DFT (PBE) run on ScN (space group F-43m), on the lattice of InN finished: bulk modulus B = 92 GPa; vs experiment: ScN (Fm-3m): bulk modulus = 221 GPa (powder, synchrotron XRD in a diamond anvil cell to 53.9 GPa)
PET-OMat-S (machine-learned potential) run on trigonal CdMn2SnO6 (space group P-3m1) finished: bulk modulus B = 139 GPa
DFT (PBEsol) run on tetragonal ordered InAs0.25Sb0.75 (space group P-4m2) finished: bulk modulus B = 46 GPa
SevenNet-l3i5 (machine-learned potential) run on monoclinic Cu4BiAs3S4 (space group Pm) finished: bulk modulus B = 55 GPa
PET-OMat-S (machine-learned potential) run on trigonal ordered Ta0.375Nb0.625N (space group P3m1) finished: bulk modulus B = 327 GPa
MACE-MPA-0 (machine-learned potential) run on cubic ZrV3N4 (space group Pm-3m), constrained to the Hf3ZrN4 lattice finished: bulk modulus B = 95 GPa
PET-OMat-S (machine-learned potential) run on rhombohedral TlScTe2 (space group R-3m) finished: bulk modulus B = 33 GPa
PET-MAD-S 1.6 (machine-learned potential) run on tetragonal Sc2YN3 (space group I4/mmm) finished: bulk modulus B = 167 GPa
DFT-LDA run on tetragonal aluminum orthophosphate (space group I-4) finished: bulk modulus B = 20 GPa; vs experiment: AlPO4 (berlinite, P3121): bulk modulus = 29.3 GPa (single crystal, 298 K, adiabatic)
MACE-MPA-0 (machine-learned potential) run on monoclinic SnGePb3 (space group Cm) finished: bulk modulus B = 30 GPa
PET-OMAD-S (machine-learned potential) run on orthorhombic TiRh2CuAl8 (space group Cmmm) finished: bulk modulus B = 107 GPa
SevenNet-l3i5 (machine-learned potential) run on monoclinic PbCd4Se5 (space group C2/m) finished: bulk modulus B = 61 GPa
SevenNet-l3i5 (machine-learned potential) run on cubic Pd3Ir (space group Pm-3m) finished: bulk modulus B = 213 GPa
PET-OMat-S (machine-learned potential) run on orthorhombic CaTi2S4 (space group Imma) finished: bulk modulus B = 72 GPa
DFT (PBEsol) run on tetragonal Ga4AsPN2 (space group P-42m) finished: bulk modulus B = 111 GPa
DFT (PBE) run on SiSb2O7 (space group P63/m) finished: bulk modulus B = 49 GPa
SevenNet-l3i5 (machine-learned potential) run on Y2TiAlO6 (space group P4/mmm) finished: bulk modulus B = 204 GPa
DFT (PBE) run on tetragonal Al3PAs2 (space group I-4m2) finished: bulk modulus B = 72 GPa
GFN1-xTB (tight binding) run on rhombohedral Sn5Ge4C (space group R3m) finished: bulk modulus B = 68 GPa
MACE-MPA-0 (machine-learned potential) run on ScInSe3 (space group Cm) finished: bulk modulus B = 28 GPa
DFT (r2SCAN) run on cubic strontium disilicide finished: bulk modulus B = 63 GPa; vs experiment: bulk modulus = 50.3 GPa (SrSi2 type)
DFT-LDA run on Sn3Si5 (space group P-43m) finished: bulk modulus B = 71 GPa
Tersoff (force field) run on 4H-germanium finished: bulk modulus B = 76 GPa; vs experiment: Ge (phase not stated): bulk modulus = 77 GPa (powder, from equation-of-state fit, energy-dispersive X-ray diffraction)
MACE-MPA-0 (machine-learned potential) run on monoclinic ordered Mg0.5Cd0.25Zn0.25Se (space group Cm) finished: bulk modulus B = 46 GPa
DFT (PBEsol) run on orthorhombic TiNbN2 (space group Pmm2) finished: bulk modulus B = 301 GPa
PET-OMAD-S (machine-learned potential) run on NaMo3O9 (space group P6/mmm) finished: bulk modulus B = 165 GPa
MACE-MPA-0 (machine-learned potential) run on cubic manganese monotelluride (space group Fm-3m) (remark: not the ground state) finished: bulk modulus B = 45 GPa; vs experiment: MnTe (P63/mmc): bulk modulus = 54 GPa
PET-MAD-S 1.6 (machine-learned potential) run on monoclinic ordered Ga0.5Al0.5P0.875Sb0.125 (space group Pm) finished: bulk modulus B = 75 GPa
PBE+D3(BJ) run on trigonal ordered ReS1.5Se0.5 (space group P3m1) finished: bulk modulus B = 50 GPa
GFN1-xTB (tight binding) run on tetragonal In3PAs2 (space group I-4m2) finished: bulk modulus B = 57 GPa
DFT-LDA run on wurtzite Si0.5Ge0.5 (space group P63mc) finished: bulk modulus B = 82 GPa
DFT (r2SCAN) run on CuAu-ordered GaAs0.5Sb0.5 (space group P-4m2) finished: bulk modulus B = 62 GPa